scheelite-type CaMoO4 (I41/a, No. 88)
functional: PBEsol
calculated band-gap energy: 3.37 eV
lab value: band gap = 4.76 eV (single crystal, optical absorption edge)

FeBiO4 (I41md, No. 109)
functional: PBEsol
calculated band-gap energy: 0.00 eV

VGe2(100) surface (I4/mmm, No. 139), 6.5 Å film
functional: HSE06
calculated band-gap energy: 0.00 eV

NaAg2Cl3(001) surface (I4/mmm, No. 139), 16.4 Å film
functional: HSE06
calculated band-gap energy: 2.87 eV

Bi2Te2Se(010) surface (P21/m, No. 11), 8.7 Å film
functional: HSE06
remark: doubtful: the cells may differ in a second way, such as a distortion that only some of them made, so their differences needn't come from the stated change
calculated band-gap energy: 1.14 eV
lab value: bulk Bi2Te2Se (R-3m): band gap = 0.3 eV

HfZrN (P3m1)
functional: sX-LDA
calculated band-gap energy: 0.00 eV

Mg5YAg6 (P2/m, No. 10)
functional: r2SCAN
calculated band-gap energy: 0.00 eV

TlCdSbCl6(11-20) surface (P312, No. 149), 10.2 Å film
functional: HSE06
calculated band-gap energy: 4.30 eV

SrZnGa2 (Cmcm), (010) surface, 10.6 Å film
functional: HSE06
calculated band-gap energy: 0.00 eV

KNaPdSe2 (Cmc21)
functional: WC
calculated band-gap energy: 0.86 eV

LN-type ZnTiO3
functional: HSE06
calculated band-gap energy: 4.60 eV
lab value: ZnTiO3 (R-3): band gap = 3.1 eV

MgRhIn2 (Cmcm)
functional: HSEsol
calculated band-gap energy: 0.00 eV

CuAgCdGeS2Se2 (C2, No. 5)
functional: HSE06
calculated band-gap energy: 1.18 eV

AgGePS (R3m)
functional: HSE06
calculated band-gap energy: 0.61 eV

Hf2MnRh(110) surface (Fm-3m, No. 225), 9.0 Å film
functional: HSE06
calculated band-gap energy: 0.00 eV

AsS2 (C2)
functional: HSE06+D3
calculated band-gap energy: 2.73 eV

Sc3Ag2Ga4 (C2/m), (001) surface, 21.8 Å film
functional: HISS
calculated band-gap energy: 0.00 eV

Mg4Rh3Cu (I4/mmm, No. 139)
functional: HISS
calculated band-gap energy: 0.00 eV

SrCaGe(110) surface (F-43m, No. 216), 13.0 Å film
functional: r2SCAN
calculated band-gap energy: 0.36 eV

V3Ru (Cmcm), (001) surface, 4.2 Å film
functional: HSE03
calculated band-gap energy: 0.00 eV

Hf2IrSi2, (100) thin film, about 8 Å thick (on the ordered crystal's own axes)
functional: HSE06
calculated band-gap energy: 0.00 eV

BaAuFeF6 (C2, No. 5)
functional: PBEsol
remark: doubtful: two programs disagree under PBEsol
calculated band-gap energy: 0.43 eV

Ca2PN3(001) surface (Cmce, No. 64), 11.2 Å film
functional: HSE06
calculated band-gap energy: 3.45 eV

U2Co3Si (P63/mmc, No. 194)
functional: PBEsol
calculated band-gap energy: 0.00 eV